Computed values

At the SCAN level, HfPtSi [F-43m] (+2% [001] uniaxial strain, lateral dimensions fixed) shows a calculated band gap of 1.54 eV.

At the DFT (PBEsol) level, Fr2MoOBr5 [I4mm] shows a lowest optical phonon at the zone centre (negative if imaginary) of 10.35 cm⁻¹.

According to DFT (PBEsol), Ag2O3 [Fdd2] has a volume of 12.4 Å³/atom. When it is measured, the volume is 12.36 Å³/atom (diffraction).

According to DFT (PBEsol), ZrAgGa [P-6m2] has a volume of 17.8 Å³/atom.

According to rVV10, GeF4 [I-43m] (remark: doubtful: two programs disagree under rVV10) has a volume of 15.6 Å³/atom. In experiments on it, the volume is 16.50 Å³/atom (diffraction).

According to PET-OMAD-S+D3(BJ) (machine-learned potential), InGaAl2Sb4 [P-4m2] (P = 3 GPa) (remark: without LO-TO splitting) has a highest zone-center phonon of 352 cm-1.

According to DFT (PBEsol), Pb4ZnCuO6 [C2/m] (cell parameters taken from Ba4ZnCuO6) has a calculated band gap of 0.00 eV.

At the r2SCAN meta-GGA level, HfZrSn2As2 [P4mm] shows a resistivity times mean free path, ρλ (along c) of 22.81 10⁻¹⁶ Ω m².